Within LDA, NaRbO2 (space group Imm2) is found to have a heat of formation of -1.4 eV atom⁻¹.
CsK2BiF6 (space group R3, no. 146) was studied in HSE06, where its softest optical mode frequency at q = 0 (negative if unstable) equals 55.35 cm-1.
HfRuRhAl (space group F-43m, no. 216) was studied in PBEsol, where its heat of formation equals -1.0 eV atom⁻¹.
CdPbSe2 (space group P4/mmm, no. 123) was studied in PBEsol+SOC, where its cell volume per atom equals 25 Å3/atom.
Within rigid-ion Morse (force field), LiNbO3-type ZnGeO3 (space group R3c) (+5.4% shear strain between [1-100] and [11-20]) is found to have an energy difference ΔE with respect to the unstrained lattice of 11.32 meV/atom and a τ of 7.101 GPa.
Within RPA@r2SCAN, Mn3Fe (space group Pm-3m, no. 221) is found to have a heat of formation of 0.1 eV atom⁻¹.
Within HSE06, TaPt (space group Cmcm) (+1.5% biaxial strain in the (010) plane) is found to have a computed bandgap of 0.0 eV. Experiment gives unstrained TaPt (phase not stated) a band gap of 0 eV (a metal, no gap).
Ga2At3 (space group I41/amd) (-1.5% biaxial strain in the (110) plane) was studied in r2SCAN (remark: doubtful), where its electronic density of states near the Fermi level (within about 0.2 eV) equals 0.145 states/eV per atom.
YMn2Ga2C (space group P4/mmm, no. 123) (-1% [100] uniaxial strain) was studied in PBEsol, where its cell volume per atom equals 13 Å3/atom.
YPdSi2 (space group R-3m, no. 166) was studied in PBEsol, where its electronic density of states near the Fermi level (within about 0.2 eV) equals 0.352 states/eV per atom, its average Fermi velocity equals 6.316 10⁵ m/s, its G_Hill equals 44.68 GPa, its Hill-averaged Young's modulus equals 119.1 GPa, its stiffness matrix element C11 equals 215.3 GPa and its stiffness matrix element C12 equals 118.2 GPa.
Within r2SCAN, dizirconium silicide (space group I4/mcm, no. 140) (biaxial ε∥ = +1.6%, (001) plane) is found to have a cell parameter a of 6.734 Å, a c of 5.250 Å, a mass per unit volume of 5.873 g/cm³, a mean nearest-neighbor separation of 2.780 Å, a shortest Si–neighbor distance in the first coordination shell of 2.625 Å and a longest Si bond length in the first coordination shell of 2.857 Å. In the lab, unstrained Zr2Si (Al2Cu type, I4/mcm) shows a density of 6.04 g/cm³. In the lab, unstrained Zr2Si (I4/mcm) shows a = 6.604, c = 5.314 Å (powder, Debye-Scherrer X-ray diffraction).
AgZnSbO4 (space group I-4) was studied in r2SCAN, where its average electron effective mass equals 0.29 mₑ.
Ba2AuAs (space group R-3m) was studied in HSE06, where its average electron effective mass equals 0.30 mₑ.
Within HSE06, NaK2AgO2 (space group I4/mmm, no. 139) is found to have a computed smallest direct gap of 2.611 eV and a hole effective mass (harmonic mean over directions) of 2.151 mₑ.
Within vdW-DF-cx, LaHfRh2 (space group P4/mmm, no. 123) is found to have an electronic density of states near the Fermi level (within about 0.2 eV) of 0.806 states/eV per atom and an average Fermi velocity of 3.302 10⁵ m/s.
Within LDA, HfZrTiSe6 (space group Cm) is found to have an electronic density of states near the Fermi level (within about 0.4 eV) of 0.253 states/eV per atom.
CuBOSe (space group Cc, no. 9) (at p = 3 GPa) was studied in PET-MAD-S 1.6 (machine-learned potential), where its cell volume per atom equals 13 Å3/atom.
Pb4MgS5 (space group R-3m, no. 166) (at p = 2 GPa) was studied in HISS (remark: without LO-TO splitting), where its ω_max(Γ) equals 305 cm-1.
Within HSE06, orthorhombic Ag3Sn ((001) in-plane biaxial strain of +2%, no out-of-plane cell relaxation) is found to have a computed bandgap of 0.0 eV. In the lab, unstrained Ag3Sn (Pmmn) shows a band gap of 0 eV (a metal, no gap).
Within BEEF-vdW, Co3Ag2Cu (space group C2/m) (on the lattice of Co3Ag2Al) is found to have an electronic density of states near the Fermi level (within about 0.2 eV) of 0.911 states/eV per atom, a spin polarization near the Fermi level of -69.02 % and a maximum atom-resolved spin moment of 1.777 μ_B.
Within optB88-vdW, PdPt2TeS4Se (space group P1, no. 1) is found to have a heat of formation of -0.4 eV atom⁻¹.
Within PBEsol, α-strontium metasilicate (biaxial ε∥ = +3.6%, (001) plane) is found to have a static dielectric constant ε0 of 9. As measured, unstrained SrSiO3 (C2/c) has a static permittivity of 7 (approximate value).
Within PBEsol, Pb2SeTe (space group Pmmn, no. 59) is found to have a cell volume per atom of 31 Å3/atom.
Ta4VCN4 (space group P3m1, no. 156) was studied in r2SCAN (remark: doubtful), where its phonon resistivity ρph parallel to c at room temperature equals 438.4 micro-ohm cm.
Rb4IrO4 (space group C2/m, no. 12) was studied in PBEsol+SOC, where its total magnetic moment per atom equals 0.3 μB/atom.
Within PET-OMat-S (machine-learned potential), ZrRuNiAl (space group F-43m, no. 216) (remark: without LO-TO splitting) is found to have an ω_max(Γ) of 273 cm-1.
Ca2MgO3 (space group Immm, no. 71) (at p = 1.5 GPa) was studied in HSE06, where its computed bandgap equals 5.9 eV.
Be5Zr (space group P6/mmm, no. 191) was studied in r2SCAN, where its heat of formation equals -0.3 eV atom⁻¹.
HfSn4S6Se4 (space group P3m1, no. 156) (biaxial ε∥ = -0.75%, (0001) plane) was studied in r2SCAN+D3(BJ), where its cell parameter a equals 3.684 Å, its c equals 30.40 Å, its mass per unit volume equals 5.397 g/cm³, its mean nearest-neighbor separation equals 2.605 Å, its shortest Se–neighbor distance in the first coordination shell equals 2.652 Å and its longest Se bond length in the first coordination shell equals 2.669 Å.
Within PBEsol, ilmenite-type lithium metaniobate (space group R-3, no. 148) (+1.5% [1-100]/[11-20] shear strain) (remark: without LO-TO splitting) is found to have an ω_max(Γ) of 774 cm-1. Measurements on unstrained LiNbO3 (R-3) find a highest zone-centre phonon of 738 cm⁻¹ (powder, Raman scattering).
MgMo2Pt3 (space group P4/mmm, no. 123) was studied in HSE06, where its heat of formation equals -0.5 eV atom⁻¹.
Within MS0, Ba2STe (space group R-3m, no. 166) is found to have a computed bandgap of 2.1 eV.